- GeCrTe3, Sb substituting for Ge in a sheet, 1 in 6: HSE03 (remark: doubtful) ionization energy 5.21 eV
- zinc-blende HgTe, (110)-oriented surface, 6.9 Å slab: DFT (PBEsol) ionization energy 4.90 eV; vs expt.: HgTe (F-43m): ionisation energy = 5.5 eV (photoelectric threshold)
- NaInTe2 (I4/mcm, no. 140), (101)-oriented surface, 8.1 Å slab: PBE0@PBE ionization energy 5.76 eV
- CuPt-ordered Ga2PAs, (11-20)-oriented surface, 4.0 Å slab: DFT (r2SCAN) ionization energy 5.70 eV
- LaTaO4 (P2/c, no. 13), (010)-oriented surface, 11.3 Å slab: DFT (PBEsol) ionization energy 6.83 eV
- cubic LaH3, (110)-oriented surface, 11.7 Å slab: PBE+D3(BJ) ionization energy 2.46 eV
- Cs2MgCdBr6 (P-3m1, no. 164), (10-10)-oriented surface, 19.7 Å slab: DFT (PBEsol) ionization energy 5.83 eV
- Ga2TeSe (P-3m1), sheet, 3 layers: PBE+D4 (remark: doubtful) ionization energy 4.83 eV
- KLuF4 (R-3m), (11-20) surface, 7.7 Å film: optB88-vdW ionization energy 7.43 eV
- InScO3 (P3m1), (11-20) surface, 11.8 Å film: hybrid DFT (HSE06) ionization energy 6.09 eV
- Sn2S3Se (Pm), sheet, 4 layers: DFT (LDA) (remark: doubtful) ionization energy 6.52 eV
- InGa2P3 (Cmc21), (110) surface, 3.9 Å film: DFT (r2SCAN) ionization energy 5.91 eV
- PbSnSe2 (P4/nmm, no. 129), (100)-oriented surface, 6.5 Å slab: PBE0@PBE ionization energy 5.09 eV
- GeSiO4 (Pmn21, no. 31), (100)-oriented surface, 4.2 Å slab: DFT (PBEsol) ionization energy 7.25 eV
- zinc-blende SnC (F-43m, no. 216), (110)-oriented surface, H-passivated thin film, t = 10.8 Å: DFT (LDA) ionization energy 4.62 eV
- theta-Al2O3, (100)-oriented surface, 5.8 Å slab: DFT (PBE) ionization energy 6.98 eV
- cuprite (Cu2O), (111)-oriented surface, 10.0 Å slab: HSE03 ionization energy 5.62 eV; vs expt.: ionisation energy = 5.78 eV ((111) face, 90 K, 6 eV laser photoemission)
- YOI, 2D form: DFT (PBE) ionization energy 6.22 eV
- Zr2Pt2GeSi (R3m), (11-20) surface, 8.7 Å film: DFT (PBEsol) ionization energy 3.62 eV
- Al3N2As (Imm2, no. 44), (100)-oriented surface, 8.2 Å slab: PBE+D3(BJ) ionization energy 5.13 eV
- LiLaTiO4 (P4/nmm, no. 129), (100)-oriented surface, 5.6 Å slab: DFT (PBE) ionization energy 4.57 eV
- GaAlP2 (Pmc21, no. 26), (010)-oriented surface, 6.7 Å slab: DFT (r2SCAN) ionization energy 5.85 eV
- Janus PtSSe, 2D form, N = 2 layers: PBE+D3(BJ) (remark: doubtful) ionization energy 5.67 eV
- BN (P-6m2), sheet, 3 layers: HSE03 ionization energy 6.45 eV